Computed values

We ran DFT-r2SCAN on In5AlP6 (space group Cm) (+3% uniaxial strain along [001], other dimensions held) and found that its electron effective mass m* is 0.09 m_e.
We ran DFT-PBEsol on ZrTiO$_{4}$ (space group I$\bar{4}$m2) (-2% biaxial strain in the (001) plane) and found that its atomic volume is 12.6 A^3/atom.
We ran PET-OMat-S (machine-learned potential) on HfTiNbN$_{3}$ (space group P$\bar{3}$m1) (+3% uniaxial strain along [0001], other dimensions held) and found that its strain energy E$_{s}$ is 11.57 meV atom⁻¹ and its axial stress under uniaxial loading (tensile positive) is 11.29 GPa.
When FePt$_{3}$B$_{4}$ (space group Pm) is calculated with DFT-PBEsol, the atomic volume is 9.9 A^3/atom.
When Na$_{3}$FeO$_{3}$ (space group P2$_{1}$/c) is calculated with PBE+U, the unit-cell edge length a is 5.859 Å, the unit-cell edge length b is 12.74 Å, the lattice constant c is 6.229 Å and the conventional unit cell angle β is 121.8 deg. Measurements on it find a = 5.799, b = 12.659 Å (single crystal, single-crystal X-ray diffraction, on the paper's own axes).
We ran DFT-PBE on RuWCN (space group P$\bar{6}$m2) and found that its density of states N(E) averaged over approximately E$_{F}$ ± 0.2 eV is 0.659 states/eV per atom.
When a 2D slab of WTe$_{2}$ is calculated with MS2, the E$_{vac}$ − E$_{F}$ is 4.56 eV.
When diamond-cubic Ge is calculated with TPSS, the density of states N(E) averaged over approximately E$_{F}$ ± 0.2 eV is 0.021 states/eV per atom.